Computed values

| compound | space group | system | theory | remark | result | lab value |
|---|---|---|---|---|---|---|
| ordered CdS<sub>0.5</sub>Se<sub>0.5</sub> | R3m | (11-20) surface plane, 6.3-Å-thick slab | DFT (PBEsol) | - | E<sub>vac</sub> − E<sub>VBM</sub> 5.73 eV | - |
| GaCu<sub>3</sub> | P6<sub>3</sub>/mmc | (0001) surface plane, 4.3-Å-thick slab | revPBE+D3(BJ) | - | workfunction 4.40 eV | - |
| iron(II) sulfide | P4/nmm | two-dimensional crystal, 4-layer slab | DFT-LDA | doubtful | DOS near E<sub>F</sub> (about ±0.2 eV) 0.503 states/eV per atom | - |
| titanium dioxide (anatase) | - | nitrogen atom occupying an oxygen lattice site, +2.4% equibiaxial strain parallel to (001), N doping level 25% | DFT (PBE) | doubtful | largest atomic spin magnetic moment 0.566 Bohr magnetons | - |
| Nb<sub>2</sub>PbBaO<sub>6</sub> | Fm-3m | neutral antisite lead on the niobium sublattice, relative to the pure elements, supercell of 30 atoms | DFT (PBE) | doubtful: it includes the strain energy of another functional's geometry | defect formation energy 5.10 eV | - |
| TaNbAsP | Imm2 | (100) surface, 6.7 Å film | revPBE | - | workfunction 4.62 eV | - |
| zirconium nitride chloride | - | selenium atom occupying a chlorine lattice site in a sheet, 1 in every 8 substituted | DFT (PBEsol) | doubtful: the moment doesn't fit the electron count, so bands are partly filled on this k-mesh | total spin moment m<sub>s</sub> of the cell 0.778 Bohr magnetons; largest atomic spin magnetic moment 0.456 Bohr magnetons | - |
| TiSn2S6 | C2/m | sheet, 1 layer | PBE+D3(BJ) | - | electron effective mass 0.78 m0 | - |
| ordered Na<sub>0.5</sub>Li<sub>0.5</sub>TiO<sub>2</sub> | C2/m | (010) surface plane, 5.8-Å-thick slab | DFT (PBEsol) | - | DOS near E<sub>F</sub> (about ±0.2 eV) 0.372 states/eV per atom | - |
| orthorhombic platinum silicide | - | (001) surface plane, 14.8-Å-thick slab | DFT (PBEsol) | - | mean nearest-neighbour distance 2.409 angstrom; slab thickness d between the centres of the outermost atoms 13.79 angstrom; minimum nearest-neighbour distance 2.364 angstrom | - |
| AlGaNAs | R3m | (11-20) surface plane, 5.4-Å-thick slab | r2SCAN+rVV10 | - | electron affinity χ 4.76 eV | - |
| Ga<sub>2</sub>NP | P3m1 | neutral antisite gallium on the phosphorus sublattice, 36-atom simulation cell | DFT (PBEsol) | - | average displacement of first-nearest-neighbor atoms away from the defect site 0.062 angstrom; displacement d<sub>max</sub> of the most displaced host atom 0.157 angstrom | - |
| SnTiS<sub>2</sub>Se<sub>2</sub> | P2/m | - | PBE+D3(BJ) | - | mean layer spacing 5.696 angstrom | - |
| Sn3Si4Ge7 | I-4m2 | neutral Ge-on-Si antisite (site 2 of 2), 28-atom cell | DFT (PBE) | - | computed E<sub>gap</sub> (HOMO-LUMO) 0.000 eV | - |
| ZnSnAsSb | R3m | neutral Sb vacancy, 28-atom cell, from the pure elements | PBE+D3(BJ) | doubtful: it includes the strain energy of another functional's geometry | defect formation energy 1.02 eV | - |
| InGaTe2 | P63mc | sheet, 3 layers | PBE+D3(BJ) | - | cleaving energy 0.31 J/m^2 | - |
| SnHfS<sub>4</sub> | Imma | (110) surface plane, 10.4-Å-thick slab | DFT (PBEsol) | - | E<sub>vac</sub> − E<sub>VBM</sub> 6.25 eV | - |
| copper(I) selenide | Cmcm | arsenic atom occupying a selenium lattice site, 25% As substitution | r2SCAN meta-GGA | - | DOS near E<sub>F</sub> (about ±0.4 eV) 0.179 states/eV per atom | - |
| full-Heusler Co<sub>2</sub>MnSi | - | (110) surface plane, 5.8-Å-thick slab | DFT-LDA | doubtful | spin polarization around the Fermi energy 20.80 % | - |
| ZnCd<sub>2</sub>Cl<sub>6</sub> | C2/m | two-dimensional crystal, 2-layer slab | PBE+D3(BJ) | - | electron affinity χ 4.04 eV | - |
| Fe<sub>2</sub>BaPAs | I4mm | (100) surface plane, 3.8-Å-thick slab | revPBE | doubtful: it includes the strain energy of another functional's geometry | γ<sub>surf</sub> 1.20 J/m^2 | - |
| GeSiCSn | P6<sub>3</sub>mc | gallium atom occupying a germanium lattice site, 1 in every 8 substituted | DFT (PBEsol) | - | DOS near E<sub>F</sub> (about ±0.4 eV) 0.102 states/eV per atom | - |
| AlB2-type niobium diboride | P6/mmm | (10-11) surface plane, 12.5-Å-thick slab | DFT (PBEsol) | - | computed bandgap 0.00 eV | bulk NbB2 (AlB2 type, P6/mmm): band gap = 0 eV (a metal, no gap) |
| NiCoFe<sub>2</sub> | Pmmm | (110) surface plane, 4.1-Å-thick slab | MACE-MPA-0 (machine-learned potential) | - | γ<sub>surf</sub> 1.97 J/m^2 | - |
| Al<sub>3</sub>CuTi | P3m1 | - | MACE-MPA-0 (machine-learned potential) | - | formation energy -0.14 eV/atom | - |
| Ti<sub>2</sub>ZrN<sub>3</sub> | P-3m1 | (10-10) surface plane, 5.4-Å-thick slab | DFT (PBE) | - | mean nearest-neighbour distance 1.959 angstrom; slab thickness d between the centres of the outermost atoms 4.180 angstrom; minimum nearest-neighbour distance 1.923 angstrom | - |
| AlCo<sub>4</sub>SiO<sub>8</sub> | I-4m2 | - | DFT (PBE) | - | DOS near E<sub>F</sub> (about ±0.4 eV) 0.587 states/eV per atom; spin polarization around the Fermi energy -88.40 %; largest atomic spin magnetic moment 2.614 Bohr magnetons | - |
| Ga<sub>2</sub>Al<sub>4</sub>NP<sub>2</sub>As<sub>3</sub> | Cm | - | DFT-LDA | - | mixing energy relative to Ga<sub>6</sub>NP<sub>2</sub>As<sub>3</sub> and Al<sub>6</sub>NP<sub>2</sub>As<sub>3</sub> in the Cm structure 11.94 meV/atom | - |
| orthorhombic GeS | Pnma | sheet, 3 layers | r2SCAN meta-GGA | - | computed smallest valence-to-conduction band gap at the same k-point 1.578 eV | bulk GeS (Pnma): smallest direct gap = 1.7 eV (single crystal, 20 K, photoreflectance) |
| ordered PbSe<sub>0.5</sub>Te<sub>0.5</sub> | R-3m | (11-20) surface plane, 4.4-Å-thick slab | DFT-LDA | - | E<sub>vac</sub> − E<sub>VBM</sub> 4.93 eV | - |
| TaTiGe<sub>2</sub> | Amm2 | - | DFT (PBE) | - | lattice constant a 8.488 angstrom; b-axis lattice constant 3.032 angstrom; c lattice constant 5.192 angstrom; theoretical density 9.299 g/cm^3; mean nearest-neighbour distance 2.730 angstrom; minimum nearest-neighbour distance 2.716 angstrom | - |
| ordered Cd<sub>0.5</sub>Hg<sub>0.5</sub>S<sub>0.5</sub>Te<sub>0.5</sub> | R3m | neutral cadmium self-interstitial, relative to the pure elements, supercell of 28 atoms | revTPSS | doubtful: it includes the strain energy of another functional's geometry | defect formation energy 0.70 eV | - |